First-principles data

Compound  Symmetry  System  experiment  Theory  Remark  Result
Sm<sub>2</sub>Si<sub>2</sub>O<sub>7</sub>  Fd-3m  -  -  HSE06  4f levels left out  computed min. direct gap 6.60 eV
TlBa<sub>3</sub>I<sub>7</sub>  Cmcm  -  -  HSE06  -  computed min. direct gap 4.26 eV; computed SOC-corrected band gap 3.83 eV
KInSe2  I-42d  -  KInSe2 (C2/c): band gap = 2.71 eV (film, UV/visible spectroscopy), optical gap = 2.71 eV (at an unstated temperature, from a Tauc plot of absorption, on a film)  HSE06  -  computed min. direct gap 2.21 eV; computed SOC-corrected band gap 2.18 eV
CdAsP  Pna2<sub>1</sub>  -  -  HSEsol  -  computed min. direct gap 1.93 eV; theoretical density 4.92 g/cm3; E<sub>hull</sub> (compound itself excluded from the hull) 26 meV per atom
SrSmGa3O7  Cmm2  -  -  HSE06  4f levels left out  computed min. direct gap 5.00 eV; computed SOC-corrected band gap 4.99 eV
Na5YO4  Pbca  -  -  HSEsol  -  computed min. direct gap 3.88 eV; theoretical density 2.88 g/cm3; E<sub>hull</sub> (compound itself excluded from the hull) 60 meV per atom
Li<sub>2</sub>GeO<sub>3</sub>  Cmc2<sub>1</sub>  -  optical gap = 6.0 eV  HSE06  -  computed min. direct gap 5.72 eV; computed SOC-corrected band gap 5.67 eV
Cu<sub>2</sub>CdGeTe<sub>2</sub>S<sub>2</sub>  C2  -  -  HSE06  -  computed min. direct gap 1.09 eV; computed SOC-corrected band gap 1.01 eV
HgIn<sub>2</sub>Se<sub>3</sub>  R3m  -  -  HSE06  -  computed min. direct gap 0.07 eV
In<sub>8</sub>Te<sub>12</sub>Se<sub>3</sub>  C2/c  -  -  HSE06  -  computed min. direct gap 1.63 eV; computed SOC-corrected band gap 1.52 eV
α-Al<sub>2</sub>O<sub>3</sub>  -  no spin  Al2O3 (hR10, R-3c): band gap = 8.7 eV (ceramic, >99% purity)  r2SCAN  -  computed min. direct gap 7.13 eV
CsHgBr<sub>3</sub>  C2/c  -  CsHgBr3 (trigonal noncentrosymmetric, P32): band gap = 3.0 eV (powder, UV-vis diffuse reflectance)  HSE06  -  computed min. direct gap 2.21 eV